First-principles data

SnGe3Pb6 (space group I-4m2) was studied in MACE-MPA-0 (machine-learned potential), where its average volume per atom equals 36 Å³ per atom.
hexagonal FeB (space group P-6m2, hexagonal) was studied in HSE, where its average volume per atom equals 8 Å³ per atom. As measured, FeB (Pnma) has a volume of 8.23 Å³/atom (300 K, diffraction).
Within GGA-PBEsol, orthorhombic AgCuSb2 (space group Amm2, orthorhombic) is found to have an average volume per atom of 23 Å³ per atom.
Within GGA-PBEsol, monoclinic Ti4CO (space group P2/m, monoclinic) is found to have an average volume per atom of 12 Å³ per atom.
hexagonal Zn4Pt2InAl (space group P-6m2, hexagonal) was studied in HSE, where its average volume per atom equals 17 Å³ per atom.
NbPd2Al3 (space group P4/mmm) was studied in r2SCAN+SOC, where its average volume per atom equals 15 Å³ per atom.
Within HSE, trigonal In3AlP2As2 (space group P3m1, trigonal) (-3% uniaxial strain along [1-100]) is found to have an average volume per atom of 25 Å³ per atom.
tetragonal LaScGa2 (space group P4/mmm, tetragonal) (+0.5% uniaxial strain along [001]) was studied in PET-MAD-S 1.6 (machine-learned potential), where its average volume per atom equals 22 Å³ per atom.
tetragonal CrNi4 (space group I4/m, tetragonal) was studied in PET-OMat-S (machine-learned potential), where its average volume per atom equals 11 Å³ per atom.
Na4H2O2BrCl (space group Pm) (-1% uniaxial strain along [010]) was studied in PET-OMat-S (machine-learned potential), where its average volume per atom equals 17 Å³ per atom.
WIr7 (space group Fm-3m) was studied in BEEF-vdW, where its average volume per atom equals 15 Å³ per atom.
cubic HfAl7 (space group Fm-3m, cubic) was studied in GGA-PBEsol, where its average volume per atom equals 17 Å³ per atom.